DFT results

MnP₂V (No. 164) was studied in PET-OMat-S (machine-learned potential), where its volume equals 12.8 Å³/atom.
Li₂PbSn (No. 123) (+1.5% [110] uniaxial strain) was studied in vdW-DF-cx, where its volume equals 21.5 Å³/atom.
Within DFT-LDA, Zn5Se2Te3 (I-4m2) is found to have a volume of 25.1 Å³/atom.
Co₂FePd (No. 123) was studied in PET-OMat-S (machine-learned potential) (remark: without LO-TO splitting), where its top optical phonon equals 246 cm-1.
Within EAM (force field), Ag₃Al₂Ni₃ (No. 25) (biaxially strained by +1% in the (001) plane) is found to have an energy relative to the unstrained cell of 1.284 meV/atom and a mean in-plane stress, positive in tension of 1.347 GPa.
MgO₂Zn (No. 166) was studied in DFT-LDA, where its volume equals 9.2 Å³/atom.
simple cubic Ge (No. 221) was studied in DFT (PBE), where its volume equals 19.9 Å³/atom. As measured, Ge (Fd-3m) has a volume of 22.64 Å³/atom (298 K, diffraction).
MoReS3Te (P3m1) was studied in vdW-DF-cx (remark: doubtful: it includes the strain energy of another functional's geometry), where its energy of formation equals -0.53 eV/atom.
Within revTPSS, LiNaNbO₆Ta (No. 146) is found to have a computed smallest direct gap of 3.284 eV.
Within HSE06@PBE, B1 CsI is found to have a computed band gap of 4.94 eV. In experiments on CsI (Pm-3m), the band gap is 6.4 eV (host lattice of activated phosphor).
Within PET-OMAD-S (machine-learned potential), CHfN₂Ti₂ (No. 156) (+2% [0001] uniaxial strain) is found to have a volume of 10.3 Å³/atom.
SiTiV (No. 216) was studied in DFT (PBE), where its density of states within about 0.2 eV of the Fermi level equals 1.065 states/eV per atom, its mean Fermi velocity equals 3.273 10⁵ m/s, its spin polarisation near the Fermi level equals -24.78 % and its largest spin moment on one atom equals 2.288 μB.
MoNbO₅ (No. 38) was studied in CHGNet 0.3.0 (machine-learned potential), where its volume equals 14.2 Å³/atom.
Within PW91, a sheet of ReTe₂ is found to have a density of states within about 0.2 eV of the Fermi level of 0.703 states/eV per atom.
GeHf₂O₈Zr (No. 25) was studied in DFT (PBEsol), where its energy of formation equals -3.05 eV/atom.
Within RPBE, CO₆Si₂ (No. 21) (remark: doubtful) is found to have a hole mass (harmonic mean over directions) of 2.250 m_e.